DFT results

- Mn₃ZnC (Pm-3m, no. 221): DFT-r2SCAN bulk modulus B0 121 GPa
- Sr₃In₂O₆ (I4/mmm, no. 139): DFT-HSE06 calculated band gap 2.23 eV
- Sc₂TaN₃ (010) surface (Pnma, no. 62): r²SCAN+rVV10 workfunction 2.17 eV
- CaNiIn2 (Cmcm): DFT-PBEsol magnetization M 0.00 μB/atom
- CaBeO₂ (I-42d, no. 122): DFT-r2SCAN density 3.33 g/cm3, E_hull (compound itself excluded from the hull) 187 meV/atom, E_coh 5.80 eV/atom
- SrSn₃Se₄ (R-3m, no. 166): DFT-r2SCAN magnetization M 0.00 μB/atom
- Ga₂AlN₃ (Cmc2₁, no. 36): DD-RSH-CAM with spin-orbit coupling calculated band gap 4.59 eV; vs experiment: Ga2AlN3 (alloy, P63mc): band gap = 4.09 eV (film, photoluminescence peak)
- ordered Cd₀.₇₅Zn₀.₂₅S (P-43m, no. 215): DFT-r2SCAN Eb (hydrogenic donor) 29.9 meV, donor Bohr radius 26.6 Å, effective static dielectric constant seen by a point charge 9.0
- CaIrZn₃ (P4/nmm, no. 129): DFT-r2SCAN average volume per atom 19.2 Å³/atom
- chalcopyrite LiGaTe₂ (211) surface: r²SCAN+rVV10 surface energy 0.53 J/m2
- Bi₆WO₁₂ (R-3, no. 148): r²SCAN+rVV10 splitting between the lowest and next conduction bands at the conduction band minimum 0.38 eV, minimum splitting between the top two valence bands near the VBM 0.00 eV, mh* along the lightest direction 0.85 m_e, largest principal effective mass of holes 3.63 m_e, abs(Ev↑ − Ev↓) 0.00 eV, splitting between the top two valence bands at the VBM 0.00 eV
- wilkmanite (Ni₃Se₄) (C2/m, no. 12), (100)-oriented surface, no spin: RPBE workfunction 5.15 eV